Within PBE+D3(BJ), wurtzite ZnSe (P63mc, No. 186) is found to have a shear modulus (Hill average) of 26.69 GPa, a Young's modulus (Hill average) of 70.19 GPa, an elastic constant C11 of 101.2 GPa, an elastic constant C12 of 49.40 GPa and an elastic constant C13 of 36.53 GPa. Experiment gives ZnSe (F-43m) a shear modulus of 29.1 GPa and a Young's modulus of 70 GPa (CVD material). Ca2SO (P4/mmm) was studied in DFT (PBE) (remark: doubtful: it includes the strain energy of another functional's geometry), where its energy of formation equals -2.27 eV/atom. Within DFT (PBEsol), monoclinic BiBaO3 (C2/m, No. 12) is found to have a volume of 16.4 Å³/atom. As measured, it has a volume of 16.42 Å³/atom (diffraction). Within DFT (PBEsol), monoclinic ZrHf2CN2 (C2, No. 5) (ordered C2 structure) is found to have an energy of formation of -1.70 eV/atom. hexagonal VWS2Te2 (P-6m2, No. 187) was studied in DFT (r2SCAN), where its net moment equals 0.17 μB/atom. Within DFT (PBE), SrCaRu2O6 (P4/mmm) (remark: doubtful) is found to have a density of states within about 0.2 eV of the Fermi level of 0.404 states/eV per atom and a spin polarisation near the Fermi level of -12.27 %. Within DFT (PBEsol), ScBi2GaO6 (R-3) (-3% biaxial strain in the (0001) plane, other dimensions held) is found to have a mean electron mass of 0.42 m_e. Within PBEsol0, trigonal Al2AsSb (P3m1, No. 156) (in the Ga2AsSb lattice) is found to have a calculated band gap of 1.83 eV. cubic TlBr (Pm-3m, No. 221) (in the TlCl lattice) was studied in DFT (r2SCAN), where its calculated band gap equals 1.98 eV. In the lab, unstrained TlBr (CsCl type, Pm-3m) shows a band gap of 2.68 eV (indirect). Within DFT (PBEsol), monoclinic Sn2AuPdAg4 (Pm, No. 6) is found to have an energy of formation of -0.15 eV/atom. tetragonal GaY2N3 (I4/mmm, No. 139) was studied in WC, where its hole mass (harmonic mean over directions) equals 0.361 m_e, its shear modulus (Hill average) equals 106.5 GPa, its Young's modulus (Hill average) equals 261.7 GPa, its elastic constant C11 equals 305.8 GPa and its elastic constant C12 equals 60.53 GPa. Within PBE+D3(BJ), orthorhombic Sb2SSeI2 (Pmn21, No. 31) (biaxially strained by -3% in the (001) plane, cell otherwise fixed) is found to have a mean electron mass of 0.26 m_e. Within PBE+D3(BJ), beta-GaSe (P63/mmc, No. 194) (+1.2% equibiaxial strain in (0001)) is found to have a lattice constant a of 3.823 Å, a lattice constant c of 15.85 Å, a density of 4.923 g/cm³, a mean distance to the nearest neighbour of 2.474 Å, a shortest distance from Ga to its first shell of neighbours of 2.453 Å and a longest distance from Ga to its first shell of neighbours of 2.495 Å. As measured, unstrained GaSe (hexagonal, P63/mmc) has a density of 5.03 g/cm³. As measured, unstrained GaSe (β (GaS type), P63/mmc) has a = 3.759 Å (β assignment uncertain). cubic ZrHfBa2O6 (Fm-3m, No. 225) (in the Ba2ZrTiO6 lattice) was studied in DFT-LDA, where its mean distance to the nearest neighbour equals 2.188 Å and its mean distance from the Hf site to its 6 nearest neighbours equals 2.017 Å. orthorhombic In5Pb3 (C222, No. 21) was studied in DFT-LDA (remark: without LO-TO splitting), where its top optical phonon equals 124 cm-1. Within rev-vdW-DF2+U, InAlO2 (I4mm) (at 8 GPa) is found to have a calculated band gap of 2.66 eV. ScInGa2O6 (P3m1) (+0.5% biaxial strain in the (0001) plane) was studied in PET-OMat-S+D3(BJ) (machine-learned potential), where its volume equals 11.9 Å³/atom. Within rev-vdW-DF2, Ge4STe3 (Pm) (+2.25% biaxial strain in the (001) plane, other dimensions held) is found to have an energy relative to the unstrained cell of 8.253 meV/atom and a mean in-plane stress, positive in tension of 2.074 GPa. Within DFT (PBE), monoclinic Pt3PdZr4Si4 (Pm, No. 6) is found to have a mean distance from the Pd site to its 4 nearest neighbours of 2.524 Å. Within PET-OMAD-S+D3(BJ) (machine-learned potential), PbSnP2 (R3m) (remark: without LO-TO splitting) is found to have a top optical phonon of 375 cm-1. Within PET-MAD-S 1.6 (machine-learned potential), cubic LaB6 (Pm-3m, No. 221) (-3% equibiaxial strain in (111)) is found to have a volume of 10.0 Å³/atom. Measurements on unstrained LaB6 (Pm-3m) find a volume of 10.26 Å³/atom (diffraction). monoclinic Ga4As3P (Cm, No. 8) (-2% equibiaxial strain in (001)) was studied in HSE06@PBE, where its calculated smallest direct gap equals 1.481 eV. Measurements on Ga4As3P (alloy, F-43m) find a band gap of 1.72 eV (film, photoluminescence). Within DFT (r2SCAN), orthorhombic Ti2SiGeO8 (Immm, No. 71) (biaxially strained by +1.5% in the (001) plane, cell otherwise fixed) is found to have a hole mass (harmonic mean over directions) of 1.679 m_e and a mean in-plane stress, positive in tension of 10.53 GPa. TiO2 (anatase) was studied in mBJ, where its calculated band gap equals 3.10 eV. In experiments on TiO2 (I41/amd), the band gap is 3.3 eV (anatase, 298 K, stated as direct). Within MACE-MPA-0 (machine-learned potential), hexagonal AlGa2N3 (P63mc, No. 186) is found to have a volume of 11.4 Å³/atom. Within DFT (PBEsol), cubic NaSbF6 (Fm-3m, No. 225) (uniaxial strain ε = -0.8% along [110]) is found to have a mean electron mass of 0.91 m_e. Within DFT (PBE), Nb3Sn (Pm-3m) is found to have a volume of 18.8 Å³/atom. When Nb3Sn (Pm-3n) is measured, the volume is 18.33 Å³/atom (diffraction). Within DFT (r2SCAN), CSi3 (P-4m2) (+6.75% shear strain between [100] and [001]) is found to have a density of states at the Fermi level of 0.086 states/eV per atom. Cu2CdSn (P-6m2) was studied in PW91, where its density of states within about 0.2 eV of the Fermi level equals 0.467 states/eV per atom and its mean Fermi velocity equals 9.526 10⁵ m/s. WMoO6 (P4cc) (+2% biaxial strain in the (110) plane) was studied in DFT (PBEsol), where its volume equals 14.2 Å³/atom. Within PBE+D4, Ga3NAs2 (P3m1) (+0.5% uniaxial strain along [0001]) is found to have a density of states within about 0.2 eV of the Fermi level of 0.106 states/eV per atom. Sr2HfPbO6 (I4/m) was studied in DFT (r2SCAN), where its energy of formation equals -2.84 eV/atom.